{"formula": "Ag3Sb", "sg": "Pmm2", "case": "Cd substituting for Ag (site 3 of 3), 16.7% Cd", "xc": "r2SCAN", "DOS near E_F (about ±0.4 eV) [states/eV per atom]": 0.319}
{"formula": "2H-CuAlO2", "sg": "P63/mmc", "experiment": "volume 9.99 Å³/atom (diffraction)", "xc": "PBEsol", "atomic volume [Å3/atom]": 10.0}
{"formula": "hexagonal ZnSe", "case": "(10-10) face, 10.3 Å thick", "experiment": "ZnSe (phase not stated): ionisation energy 6.82 eV (photothreshold)", "xc": "PBEsol", "ionisation energy [eV]": 5.65}
{"formula": "cubic ZrOS", "case": "(0 0 1) face, 8.5 Å thick", "xc": "HSE06@PBE", "calculated bandgap [eV]": 3.26}
{"formula": "TiW2", "sg": "Fmmm", "case": "(1 0 0) face, 7.9 Å thick", "xc": "PBE", "surface energy γ [J m⁻²]": 3.03}
{"formula": "K2PtCl6-type Rb2TiCl6", "case": "(1 1 1) face, 11.8 Å thick", "xc": "HSEsol", "electron affinity [eV]": 4.18}
{"formula": "LiFeP", "sg": "P4/nmm", "case": "As_P defect, substituted fraction x = 1/8", "xc": "PBEsol", "substitutional energy [eV]": 0.78}
{"formula": "HfTaNbC3", "sg": "I4mm", "case": "Ti_Nb defect, substituted fraction x = 1/5", "xc": "MS2", "DOS near E_F (about ±0.4 eV) [states/eV per atom]": 0.296}
{"formula": "HfGeO4", "sg": "Cmmm", "case": "B_Ge defect, biaxially strained by -0.8% in the ordered crystal's own (010) plane, 1 out of 4", "xc": "MACE-MPA-0 (machine-learned potential)", "substitutional energy [eV]": 0.62}
{"formula": "anatase HfO2", "sg": "I41/amd", "case": "(0 0 1) face, 10.5 Å thick", "xc": "SevenNet-0 (machine-learned potential)", "surface energy γ [J m⁻²]": 1.26}
{"formula": "In3Al2GaN6", "sg": "Cm", "case": "(0 1 0) face, 5.0 Å thick", "xc": "PBEsol", "electron affinity [eV]": 4.49}
{"formula": "Li2ClF", "sg": "P4/mmm", "case": "(1 1 0) face, 9.5 Å thick", "xc": "HSE06@PBE", "remark": "doubtful: the cells may differ in a second way, such as a distortion that only some of them made, so their differences needn't come from the stated change", "electron affinity [eV]": 1.12}
{"formula": "InGa3Al2N6", "sg": "P3m1", "case": "neutral V_Al defect (site 1 of 2), supercell size: 36 atoms, reference: pure elements", "xc": "PET-OMat-S (machine-learned potential)", "formation enthalpy [eV]": 8.54}
{"formula": "fluorite CaF2", "case": "Cl_F defect, substituted fraction x = 1/16", "xc": "PBE", "a-axis lattice constant [Å]": 5.617, "doped-site bond distance d_avg, averaged over the 4 nearest neighbours [Å]": 2.585, "volumetric strain based on volume per atom [%]": 5.990}
{"formula": "TlTi5Se8", "sg": "C2/m", "case": "neutral V_Ti defect (site 3 of 3), supercell size: 28 atoms, reference: pure elements", "xc": "MACE-MPA-0 (machine-learned potential)", "formation enthalpy [eV]": 2.14}
{"formula": "TiSnSi2O8", "sg": "P3", "xc": "PBE", "atomic volume [Å3/atom]": 19.5}
{"formula": "Al2CS", "sg": "R3m", "case": "(11-20) surface, 3.5 Å film", "xc": "PBE+D2", "remark": "doubtful: it includes the strain energy of another functional's geometry", "surface energy γ [J m⁻²]": 0.93}
{"formula": "HfTiMo2Si4", "sg": "Pm", "case": "neutral Hf-on-Ti antisite, 32-atom cell, from the pure elements", "xc": "vdW-DF-cx", "remark": "doubtful: it includes the strain energy of another functional's geometry", "formation enthalpy [eV]": -0.07}
{"formula": "stishovite (SiO2)", "sg": "P42/mnm", "case": "(001) surface, 5.4 Å film", "experiment": "SiO2 (amorphous): electron affinity 0.9 eV (298 K)", "xc": "HSE06@PBE", "electron affinity [eV]": 3.20}
{"formula": "HfTaAlC", "sg": "P-3m1", "case": "In_Al defect, substituted fraction x = 1/8", "xc": "r2SCAN", "remark": "doubtful: it includes the strain energy of another functional's geometry", "substitutional energy [eV]": 0.26}
{"formula": "Sn3N4", "sg": "I-43d", "experiment": "Sn3N4 (γ, spinel, Fd-3m): Vickers hardness 11 GPa", "xc": "MACE-MPA-0 (machine-learned potential)", "Vickers hardness (empirical model) [GPa]": 5.987}
{"formula": "ordered Sn0.125Si0.375Ge0.5", "sg": "P-43m", "case": "neutral V_Ge defect, supercell size: 32 atoms, reference: pure elements", "xc": "MS2", "remark": "doubtful: it includes the strain energy of another functional's geometry", "formation enthalpy [eV]": 2.47}
{"formula": "Fe2PtPd", "sg": "Pmmm", "xc": "EAM (force field)", "lowest ω_opt(Γ) (< 0 if imaginary) [cm-1]": 81.74}
{"formula": "InAl3AsPSb2", "sg": "Pmm2", "xc": "PET-MAD-S 1.6 (machine-learned potential)", "bulk modulus B_0 [GPa]": 58}